crystal & space group & functional & calculated E$_{gap}$ [eV] & measured \\
\hline
BaP2TeS8 & R-3 & DFT (r2SCAN) & 1.5 & - \\
ZnEuSbF & P4/nmm, tetragonal & hybrid DFT (HSE06) & 0.5 & - \\
manganese molybdenum selenide MnMoSe$_{4}$ & P-6m2, hexagonal & hybrid DFT (HSE06) & 0.6 & - \\
Fr$_{2}$RbCmCl$_{6}$ & Fm-3m, cubic & hybrid DFT (HSE06) & 5.7 & - \\
CuBiSrOSe$_{2}$ & P2$_{1}$/m, monoclinic & hybrid DFT (HSE06) & 1.9 & - \\
PaSbS$_{4}$ & C2/m, monoclinic & hybrid DFT (HSE06) & 1.9 & - \\
UFe2P2 & I4/mmm & DFT (r2SCAN) & 0.0 & - \\
Sc$_{2}$Ir$_{3}$Ga intermetallic & P6$_{3}$/mmc, hexagonal & DFT (r2SCAN) & 0.0 & - \\
lithium chromium oxide Li$_{2}$CrO$_{3}$ & C2/c, monoclinic & hybrid DFT (HSE06) & 3.5 & - \\
thallium silver copper iodide Tl$_{2}$AgCuI$_{4}$ & I-42m, tetragonal & hybrid DFT (HSE06) & 1.8 & - \\
Ni$_{2}$CuZn intermetallic & P4/mmm, tetragonal & DFT (r2SCAN) & 0.0 & - \\
BiNaH$_{2}$F$_{8}$ & P-1, triclinic & hybrid DFT (HSE06) & 5.1 & - \\
K$_{2}$ZrB$_{2}$O$_{6}$ & R-3m, rhombohedral & GW (G₀W₀@r2SCAN) & 6.5 & - \\
Rb$_{2}$SbClF$_{6}$ & C2/m, monoclinic & DFT (r2SCAN) & 3.0 & - \\
strontium aluminum silicide SrAlSi & I4$_{1}$md, tetragonal & DFT (r2SCAN) & 0.0 & SrAlSi (phase not stated): band gap 0 eV (a metal, no gap) \\
InGeF$_{7}$ & P2$_{1}$, monoclinic & hybrid DFT (HSE06) & 5.8 & - \\
potassium cobalt bromide K$_{2}$CoBr$_{6}$ & R-3m, rhombohedral & hybrid DFT (HSE06) & 0.0 & - \\
CaHfBi2 & R-3m & hybrid DFT (HSE06) & 0.0 & - \\
potassium sodium iridium oxide K$_{2}$NaIrO$_{6}$ & Fm-3m, cubic & hybrid DFT (HSE06) & 1.2 & - \\
C$_{5}$H$_{4}$O$_{2}$N$_{2}$ & P2$_{1}$, monoclinic & hybrid DFT (HSE06) & 4.3 & - \\
P$_{2}$Te$_{2}$O$_{9}$ & Cc, monoclinic & GW (G₀W₀@r2SCAN) & 6.0 & band gap 4.3 eV \\
NiCr2O4 & Ima2 & hybrid DFT (HSE06) & 3.7 & NiCr2O4 (spinel, Fd-3m): optical gap 1.8 eV (ceramic, 298 K, direct-transition plot, UV-Vis absorption) \\
ScBaNaSi$_{2}$O$_{7}$ & P2$_{1}$/m, monoclinic & hybrid DFT (HSE06) & 6.4 & - \\
La2MnCdAs2O2 & P-4m2 & hybrid DFT (HSE06) & 1.8 & - \\